ZrBi (Cmcm): theory against experiment

Volume
- calculated, r2SCAN+D4: 25.19 Å³/atom
- calculated, DFT-r2SCAN: 25.37 Å³/atom
- calculated, r2SCAN+rVV10: 25.03 Å³/atom
- calculated, vdW-DF3-opt2: 25 Å³/atom
- calculated, DFT-PBE: 25.54 Å³/atom
- calculated, rev-vdW-DF2: 25.09 Å³/atom
- calculated, DFT (LDA): 23.93 Å³/atom
- calculated, vdW-DF-cx: 24.62 Å³/atom
- experiment: 24.80 Å³/atom (293 K, diffraction)